First-principles data

Compound; Symmetry; Functional; Remark; Result; observed
Cs2Cd2I3Br3; R-3m; PBEsol; -; "C44 13.46 GPa; VRH Poisson's ratio 0.303; polycrystalline longitudinal sound velocity 2.876 km/s; S-wave velocity of the polycrystalline material 1.530 km/s; Debye characteristic temperature from elastic data 152.7 K"; -
Ga3Al2PAs4; R3m; MACE-MPA-0+D3(BJ) (machine-learned potential); -; C44 32.97 GPa; -
MgGeN2; R3m; MACE-MPA-0 (machine-learned potential); -; C44 46.62 GPa; -
Li2CoSe2; P-4m2; MACE-MPA-0 (machine-learned potential); not the ground state; "C44 8.31 GPa; VRH Poisson's ratio 0.310; polycrystalline longitudinal sound velocity 3.411 km/s; S-wave velocity of the polycrystalline material 1.790 km/s; Debye characteristic temperature from elastic data 219.0 K"; -
Pd8In3Sn intermetallic; P-6m2; MACE-MPA-0 (machine-learned potential); -; "C44 13.23 GPa; VRH Poisson's ratio 0.405; polycrystalline longitudinal sound velocity 3.803 km/s; S-wave velocity of the polycrystalline material 1.518 km/s; Debye characteristic temperature from elastic data 198.0 K"; -
K; Im-3m; PBE+D3(BJ); -; "C44 3.10 GPa; VRH Poisson's ratio 0.341; polycrystalline longitudinal sound velocity 2.547 km/s; S-wave velocity of the polycrystalline material 1.252 km/s; Debye characteristic temperature from elastic data 102.2 K"; C44 = 1.9 GPa (cubic, single crystal, 298 K, adiabatic), Poisson's ratio = 0.35 (bcc, polycrystal, derived from measured elastic moduli), longitudinal speed of sound = 2600 m/s, or 2.6 km/s, transverse speed of sound = 1230 m/s (at 12 MHz), Debye temperature = 100 K (approximate value)
Na6SbBi; P-6m2; SevenNet-0 (machine-learned potential); -; "C44 5.54 GPa; VRH Poisson's ratio 0.339; polycrystalline longitudinal sound velocity 2.822 km/s; S-wave velocity of the polycrystalline material 1.393 km/s; Debye characteristic temperature from elastic data 148.3 K"; -
PbSi5C6; P3m1; PET-MAD-S 1.6 (machine-learned potential); -; C44 110.1 GPa; -
hafnium titanium nitride HfTiN2; R3m; PET-OMAD-S (machine-learned potential); -; "C44 66.09 GPa; VRH Poisson's ratio 0.331; polycrystalline longitudinal sound velocity 6.029 km/s; S-wave velocity of the polycrystalline material 3.028 km/s; Debye characteristic temperature from elastic data 429.1 K"; -
indium gallium aluminum arsenide InGa4AlAs6; P3m1; MACE-MPA-0 (machine-learned potential); -; C44 23.29 GPa; -
InGa2AlO6; R3; MACE-MPA-0 (machine-learned potential); -; "C44 73.71 GPa; VRH Poisson's ratio 0.300; polycrystalline longitudinal sound velocity 7.003 km/s; S-wave velocity of the polycrystalline material 3.746 km/s; Debye characteristic temperature from elastic data 571.6 K"; -
wurtzite InAs; P6_3mc; PET-MAD-S 1.6 (machine-learned potential); -; C44 22.56 GPa; -
manganese rhodium cobalt germanide Mn2RhCoGe2; P-6m2; PET-OMat-S (machine-learned potential); -; C44 28.86 GPa; -
Rh; -; PBE; -; C44 182.5 GPa; C44 = 184.1 GPa (single crystal, 300 K)
cubic KPbCl3; -; vdW-DF-cx; -; "C44 2.89 GPa; VRH Poisson's ratio 0.356"; -
Sn; Pm-3m; PBE; -; C44 3.58 GPa; -